Calculated properties

crystal	space group	case	functional	remark	result	experimental value
LiNbO3	C2/m	-	DFT-PBE	-	smallest separation between any niobium atom and another atom 1.949 Å	-
2H-WSe2	-	(0001) biaxial strain, ε = +4.5%	PBE+D3(BJ)	doubtful	ε(0) 13.9	unstrained WSe2 (P63/mmc): static permittivity 16 (in the basal plane)
GaAlP2	P3m1	-	DFT-PBEsol	-	bulk modulus 86 GPa	-
perovskite MgGeO3	Pnma	+3% uniaxial strain along [001]	DFT-PBEsol	-	lattice parameter a 5.108 Å; lattice constant b 7.203 Å; unit-cell parameter c 5.112 Å; density 5.118 g/cc; ⟨d_NN⟩ 1.930 Å; d_min(Ge–first shell) 1.891 Å	unstrained MgGeO3 (ilmenite, R-3): density 4.97 g/cm³
HfTiC2	Cm	-	DFT-PBE	-	electronic DOS in a window of about ±0.4 eV centered on the Fermi energy 0.157 states/eV per atom	-
VGa3	Pm-3n	under 15 GPa	rSCAN	not the ground state	calculated bandgap energy 0.00 eV	-
Pb3Si4C3Ge4	R3m	using the Sn3Si4C3Ge4 cell parameters	r2SCAN+rVV10	-	calculated bandgap energy 0.00 eV	-
GeS2	-	atomically thin sheet	WC	-	VBM depth below vacuum 5.55 eV	-
In2O3	Pnma	-	DFT-PBE	-	formation energy -1.30 eV atom⁻¹	In2O3 (Ia-3): formation enthalpy -221.3 kcal/mol, or -1.919 eV/atom (298 K)
ZrI4	P-43m	-2% biaxial strain in the (001) plane	DFT (LDA)	-	directional harmonic mean hole mass ⟨1/m_h*⟩⁻¹ 0.888 m₀; energy difference ΔE with respect to the unstrained lattice 2.109 meV atom⁻¹; average in-plane normal stress (+ tensile, − compressive) -0.380 GPa	-
VSnSe4	-	sheet	PET-MAD-S 1.6 (machine-learned potential)	-	formation energy -0.50 eV atom⁻¹	-
B32 LiIn	-	-	WC	without LO-TO splitting	maximum zone-center phonon frequency (no LO-TO splitting) 290 1/cm	-
hcp Zn	-	-	DFT-PBEsol	-	frequency of the lowest Γ-point optical mode (negative values denote imaginary frequencies) 77.32 1/cm	-
NaLaSn2O6	I-42m	(110) biaxial strain, ε = -2%	MACE-MPA-0 (machine-learned potential)	-	energy difference ΔE with respect to the unstrained lattice 10.13 meV atom⁻¹; average in-plane normal stress (+ tensile, − compressive) -6.326 GPa	-
AlGa3Sb4	Cm	-	PET-OMAD-S (machine-learned potential)	-	mean atomic volume 28.7 A^3/atom	-
HfZrSnO6	P3m1	under 7.5 GPa	DFT-PBE	-	directional harmonic mean hole mass ⟨1/m_h*⟩⁻¹ 0.982 m₀	-
Y2ScInN4	P4mm	-	DFT-PBE	-	calculated bandgap energy 0.42 eV	-
La2BiAlO6	C2/m	-	DFT-PBEsol	doubtful: it includes the strain energy of another functional's geometry	formation energy -2.80 eV atom⁻¹	-
W2S3Te	Pmc21	-	r2SCAN+rVV10	-	calculated bandgap energy 0.85 eV	-
WMo6C7	P-6m2	-	DFT (r2SCAN)	-	electronic DOS in a window of about ±0.4 eV centered on the Fermi energy 0.199 states/eV per atom	-
HfWO4	Pmn21	-	DFT-PBE	-	density 9.675 g/cc; ⟨d_NN⟩ 2.020 Å; lattice parameter a 3.032 Å; lattice constant b 9.820 Å; unit-cell parameter c 4.915 Å; average W-site bond length (6 nearest neighbors) 2.055 Å	-
TiNbMo4	P2/m	-	PET-OMAD-S (machine-learned potential)	-	formation energy -0.11 eV atom⁻¹	-
ZrSiO4	Cmmm	-	WC	-	mean atomic volume 10.3 A^3/atom	ZrSiO4 (I41/amd): volume 10.93 Å³/atom (diffraction)
AlS	-	atomically thin sheet, using the AlSe cell parameters	HSE06@PBE	-	calculated bandgap energy 2.54 eV	-